How well do first-principles methods describe La3MnGaSe7 (P63)?

### Volume
| source | value | notes |
|---|---|---|
| r2SCAN+rVV10 | 25.59 Å³/atom | calculated |
| r²SCAN | 26.12 Å³/atom | calculated |
| experiment | 25.68 Å³/atom | 293 K, diffraction |